Simulation summary

compound  symmetry  measured  functional  result
monoclinic La4B2N5  #12  -  r²SCAN  ⟨V_Bader⟩(La) 19.4 Å^3; ⟨V_Bader⟩(B) 5.6 Å^3; ⟨V_Bader⟩(N) 15.2 Å^3
monoclinic SrSnO3 (strontium tin oxide)  #14  -  r²SCAN  C11 222 GPa; C12 67.2 GPa; C13 79.8 GPa; C22 194 GPa; C23 83.3 GPa; C33 223 GPa
monoclinic lithium titanium vanadium selenide LiTiVSe4  #8  -  r²SCAN  magnetic polarization J 0.16 T; spin polarization at the Fermi level 91 %
Nd3B2N4  Immm  -  r²SCAN  average Nd Bader charge 1.88 e; average B Bader charge 1.28 e; average N Bader charge -2.05 e
YBi2PuO8  C2/m  -  r²SCAN  DOS effective mass md* of the conduction band 16 m₀; electron effective density of states (Nc) at 300 K 1.6e+21 cm^-3; energy separation to the next conduction band of the same spin 0.00 eV; mh* 2.0 m₀; density-of-states mass md* for holes 3.3 m₀; Nv at 300 K 1.5e+20 cm^-3
Rb6MgO4  P63mc  -  r2SCAN shifted to the HSE06 gap  n(E ⊥ c) at 589 nm 1.82; c-axis refractive index at 589 nm 1.85
monoclinic V-Pd-Ag compound V2Pd8Ag  #12  -  r²SCAN  density of states at the Fermi level 0.76 per eV per atom
CsGaS3  P21/c  optical gap 2.78 eV (at an unstated temperature, by diffuse reflectance spectroscopy, on a powder)  HSE06  theoretical energy band gap 3.66 eV